Calculated properties

## NiCoAl (Cmcm)
HSE06 results
electronic density of states near the Fermi level (within about 0.2 eV): 0.285 states/eV per atom
spin polarization near the Fermi level: -6.46 %
largest local magnetic moment (spin contribution): 1.973 μ_B

## B2 C2 Sr1 (I4/mcm, no. 140), cell parameters taken from CaB2C2
HSE06 results
calculated bandgap: 0.62 eV

## Ga3 Mo3 Nb3 Sc1 Ti2 (Cmm2, no. 35)
HSE06 results
ΔH_f: -0.35 eV atom⁻¹

## Cd3 Mg2 S1 Se4 (R3m, no. 160), biaxially strained by +1.5% in the (0001) plane
PBEsol results
wavenumber of the lowest-lying optical phonon at the Brillouin zone centre (negative if imaginary): 25.66 cm^-1

## Ag1 Au1 F4 Na2 (Pm, no. 6)
SOGGA results
calculated bandgap: 0.00 eV

## Cu1 Hf2 In1 (P4/mmm, no. 123)
PBEsol results
wavenumber of the lowest-lying optical phonon at the Brillouin zone centre (negative if imaginary): 75.51 cm^-1
basal-plane resistivity due to electron-phonon scattering at 300 K: 37.92 uOhm cm
ρ_c (phonon-limited, 300 K): 52.31 uOhm cm
λ: 0.476
conduction-electron mean free path at 300 K: 4.221 nm

## KNaZn2As2 (P-3m1)
HSE06 results
conduction-band effective mass: 0.11 m0

## Cu2 Li1 Sr1 (R-3m, no. 166)
sX-LDA results
remark: doubtful
electronic density of states near the Fermi level (within about 0.2 eV): 0.310 states/eV per atom

## Ca1 Cu2 O4 (I41/a, no. 88)
r²SCAN0 results
calculated bandgap: 3.19 eV

## Ta3Cr (P4/mmm), +2% biaxial strain in the (100) plane
r²SCAN+SOC results
volume: 16.7 A^3/atom

## Cu2Sb-type MnAlGe (P4/nmm), +2% biaxial strain in the (110) plane
HSE06 results
calculated bandgap: 0.00 eV
experiment: unstrained MnAlGe (P4/nmm): band gap 0 eV (metallic, no gap)

## RaSrBr4 (R-3m)
PET-MAD-S 1.6+D3(BJ) (machine-learned potential) results
wavenumber of the lowest-lying optical phonon at the Brillouin zone centre (negative if imaginary): 40.88 cm^-1

## SbTe5 (P2/m)
r2SCAN results
electronic density of states near the Fermi level (within about 0.2 eV): 0.430 states/eV per atom

## Ba1 O6 Pt2 Sr1 (Amm2, no. 38)
r2SCAN results
theoretical density: 9.014 g/cm^3
mean NN distance: 2.145 Å
cell parameter a: 7.688 Å
b-axis lattice constant: 3.238 Å
unit-cell edge length c: 10.53 Å
mean distance d_avg of the 8 nearest atoms from the Sr site: 2.581 Å

## ordered Hf0.75Ti0.25C (I4/mmm, no. 139)
LDA results
calculated bandgap: 0.00 eV

## Zr4SbC2As (P-6m2)
SG4 results
volume: 16.7 A^3/atom